First-principles data

Within DFT (PBE), ordered BaZr0.5Ti0.5O3 in Fm-3m (7.5 GPa) is found to have a V/N of 13.4 Å³ per atom. Within DFT (PBEsol), KC in F-43m (remark: doubtful) is found to have a V/N of 32.6 Å³ per atom. Experiment gives KC (C2/m) a volume of 32.07 Å³/atom (diffraction).